Simulation summary

Task: estimate the the study of adsorption in HSE06+D4 (starting from r2SCAN's structures) result for the (001) surface plane of Ti5N4 (titanium nitride) [I4/m, No. 87].
Answer: energy of adsorption of hydrogen from D4-corrected HSE06 -0.80 eV

Q: What does r2SCAN meta-GGA give for a neutral O vacancy in TiSn4O10 [P42/mnm] (O-rich)?
A: The defect formation energy is 4.23 eV.

Q: What does r2SCANh give for La12Bi3AsO28 [C2/m, No. 12]?
A: The calculated SOC-corrected band gap is 2.78 eV, the volumetric mass density is 6.86 g/cm³ and the decomposition energy ΔE_d (compound minus competing phases) is 31 meV per atom.

Task: estimate the HSE06 hybrid DFT result for SrAl2O4 (strontium aluminum oxide) [R-3m, No. 166].
Answer: calculated electronic band gap 3.78 eV
Measurements on SrAl2O4 (P21) find an optical gap of 6.5 eV (onset of fundamental absorption in VUV spectra).